| Formula | Symmetry | Case | Method | Result | observed |
|---|---|---|---|---|---|
| Pd5Cd3 | I4/mmm, tetragonal | - | r2SCAN+rVV10 | total magnetic moment per atom 0.00 μB per atom | - |
| WSbAsO6 | Amm2, orthorhombic | - | DFT-HSE06 | calculated band gap 3.56 eV | - |
| wurtzite MgSe | P63mc, hexagonal | - | G0W0 with spin-orbit coupling | calculated band gap 4.51 eV | MgSe (zinc blende, F-43m): band gap = 4.05 eV (300 K) |
| Sc2Ti3Si4 | P21/c, monoclinic | pH: 7 | a Pourbaix diagram (r2SCAN, with tabulated energies of ions and oxides) | aqueous decomposition free energy ΔG_pbx at 1.23 V and pH 7 8.33 eV atom⁻¹; proportion of atoms other than O and H forming aqueous or gaseous species at 1.23 V and pH 7 39 %; V(O-containing solid products)/V(parent) at pH 7, E = 1.23 V 1.2 | - |
| ZnAlPSe | R3m, rhombohedral | - | AMSET without the carriers' screening of phonons (r2SCAN's bands fitted to HSE06's, with spin-orbit coupling) | AMSET hole drift mobility at T = 900 K 14 cm²/Vs; (S²σ)_max for hole doping (AMSET, T = 900 K) 29.4 μW/(cm K²); AMSET thermopower at 900 K for 10¹⁹ cm⁻³ hole doping 497 μV K⁻¹; peak p-type ZT at 900 K with an assumed lattice thermal conductivity 1.12; hole mobility μh at 900 K along the second-highest-mobility axis (AMSET) 15 cm²/Vs; hole POP scattering rate at 900 K (undoped crystal) 151.2 per ps | - |
| Ti3Sn7O20 | Cmmm, orthorhombic | - | DFT-r2SCAN | κ_lat along the highest-conductivity axis (T = 300 K, r²SCAN) 18.71 W m⁻¹ K⁻¹ | - |
| ordered Mg0.25Zn0.75Se | I-42m, tetragonal | - | r2SCANh | calculated band gap 2.78 eV | - |
| BaGd2S4 | Pnma, orthorhombic | - | DFT-r2SCAN | G-modulus 32 GPa; modulus of elasticity 82 GPa | - |
| Cs4In2S5 | P-1, triclinic | - | HSE06, with r2SCAN's spin-orbit correction | calculated bandgap of the photodiode absorber 3.28 eV | - |
| CdInSbTe | Pca21, orthorhombic | temperature: 300 | r2SCAN+rVV10 | largest eigenvalue of κ_lat (r2SCAN, phonon BTE, T = 300 K) 3.94 W m⁻¹ K⁻¹; κL (avg., isotopically pure, 300 K, r2SCAN-BTE) 3.62 W m⁻¹ K⁻¹; 4ph scattering rate Γ_4ph normalised by the total rate for heat-carrying modes at 300 K (BTE with r2SCAN force constants) 22.0 %; phonon MFP at 50% of cumulative κL at 300 K from the Boltzmann transport equation with r2SCAN 134.7 nm; κ_lat along the a axis at 300 K from the phonon Boltzmann equation in r2SCAN 3.44 W m⁻¹ K⁻¹; κ_lat,b (300 K, BTE, r2SCAN) 3.43 W m⁻¹ K⁻¹ | - |
| Bi3SbO7 | P-1, triclinic | - | phonons at Γ and the response to a field (r2SCAN) | DC dielectric constant specified in the AMSET settings 37.5; effective polar optical phonon energy 46 meV | - |
| Ta3Te2 | I4/mmm, tetragonal | - | optB86b-vdW | density 11.87 g/cm^3; formation energy with respect to competing phases 4 meV/atom; DOS at the Fermi level 0.50 per eV per atom | - |